Simulation summary

At the SevenNet-0 (machine-learned potential) level, TaPb2YO6 [No. 123] shows a formation energy from the elements of -2.22 eV per atom.
At the r²SCAN level, caesium lead bromide [No. 38] (remark: doubtful: it includes the strain energy of another functional's geometry) shows a formation energy from the elements of -1.60 eV per atom.
According to GGA-PBE, ordered Ge0.5SiSn0.5C [No. 156] (remark: doubtful: it includes the strain energy of another functional's geometry) has a formation energy from the elements of 0.51 eV per atom.
At the MACE-MPA-0+D3(BJ) (machine-learned potential) level, KH2N [No. 138] shows a formation energy from the elements of -0.51 eV per atom. Experiment gives KH2N (P21/m) a formation enthalpy of -28.25 kcal/mol (298 K).
At the r²SCAN level, W4PI [No. 99] (remark: doubtful: it includes the strain energy of another functional's geometry) shows a formation energy from the elements of 0.29 eV per atom.
At the SevenNet-0 (machine-learned potential) level, ScLuO3 [P3m1] shows a formation energy from the elements of -3.55 eV per atom.
At the GGA-PBEsol level, TaTi2ZrSi8 [No. 25] shows a formation energy from the elements of -0.61 eV per atom.
According to GGA-PBE, LaYGa2O6 [P4/mmm] (remark: doubtful: it includes the strain energy of another functional's geometry) has a formation energy from the elements of -2.62 eV per atom.
According to GGA-PBE, In3P2As [No. 9] (remark: doubtful: it includes the strain energy of another functional's geometry) has a formation energy from the elements of -0.23 eV per atom.
At the WC level, ordered Ga0.75Al0.25As0.75Sb0.25 [No. 25] (remark: doubtful: it includes the strain energy of another functional's geometry) shows a formation energy from the elements of -0.25 eV per atom.
According to PET-MAD-S 1.6 (machine-learned potential), ordered Ta0.5Nb0.5N [No. 44] has a formation energy from the elements of -1.37 eV per atom.
According to PBE+D3(BJ), ordered Cu3P1.5As0.5 [No. 166] (remark: doubtful: it includes the strain energy of another functional's geometry) has a formation energy from the elements of 0.16 eV per atom.
According to GGA-PBE, AlCdZr4C2 [No. 187] has a formation energy from the elements of -0.65 eV per atom.
According to GGA-PBEsol, ordered Na0.5Li0.5TaO3 [No. 146] (remark: doubtful) has a formation energy from the elements of -2.74 eV per atom.
According to WC, cubic lead(II) titanate [No. 221] has a formation energy from the elements of -2.49 eV per atom. In the lab, PbTiO3 (P4mm) shows a formation enthalpy of -1191 kJ/mol (single crystal, 298 K, Knudsen effusion mass spectrometry with DSC heat capacities).
According to MS2, ordered SnS0.5Se0.5Te [No. 156] (remark: doubtful: it includes the strain energy of another functional's geometry) has a formation energy from the elements of -0.21 eV per atom.